Computed values

Within RPBE, FeSb2O4 in P42/mbc is found to have a Fe spin moment of 3.38 μ_B. When FeSb2O4 (P42/mbc) is measured, the ordered moment is 3.8 μB (for Fe, 4.2 K, neutron powder diffraction).

NaO6Si2V in C2/c was studied in rev-vdW-DF2, where its magnetization M equals 0.20 Bohr magnetons per atom.

Within r2SCAN0, pyrite-type osmium diselenide is found to have a calculated band-gap energy of 1.62 eV.

Within SCAN, cubic BAs in F-43m is found to have an E_form of -0.10 eV/atom.

Within RPBE, C15 ZrCr2 in Fd-3m is found to have an E_form of -0.03 eV/atom.

Br2CuO2Sr2 in I4/mmm was studied in revPBE (remark: it relaxed far from the starting structure), where its Cu spin moment equals 0.00 μ_B.

Within r²SCAN, cubic thallium manganese chloride is found to have an E_form of -1.47 eV/atom.

Within HSE, defect chalcopyrite CdIn2Te4 in I-4 (on the r2SCAN+rVV10 structure) is found to have a calculated band-gap energy of 1.63 eV. As measured, CdIn2Te4 (I-4) has a band gap of 1.27 eV (optical absorption).

Within revTPSS, antifluorite potassium telluride is found to have a calculated direct gap Eg^dir of 2.50 eV.

Within GGA-PBE, pyrochlore ytterbium titanate is found to have a magnetization M of 0.18 Bohr magnetons per atom.

Within GGA-PBE, vacancy-ordered double perovskite cesium tellurium bromide is found to have a cell parameter a of 11.332 angstrom. Measurements on Cs2TeBr6 (Fm-3m) find a = 10.919 Å (cubic).

BaI4O12Pd in P1 was studied in r2SCAN+D4, where its calculated band-gap energy equals 2.35 eV. Measurements on BaI4O12Pd (P1) find a band gap of 1.97 eV (UV-vis diffuse reflectance).

KBOC in R3m was studied in revPBE+D3, where its cell parameter a equals 10.161 angstrom and its cell parameter along the c axis equals 8.875 angstrom. In experiments on it, a = 10.062, c = 8.836 Å (X-ray diffraction).

Within r2SCAN with independent particles and HSE06's gap, where absorption reaches 1 per μm, Ag2KS3Sb in P-1 (at the r²SCAN equilibrium geometry) is found to have a calculated optical bandgap of 2.74 eV.

Within revPBE+D3, monoclinic lithium metaborate is found to have an E_form of -2.34 eV/atom. Experimentally, it has a formation enthalpy of -1032.2 kJ/mol (298.15 K).

monoclinic chromium(II) sulfide was studied in HSEsol, where its calculated band-gap energy equals 1.72 eV.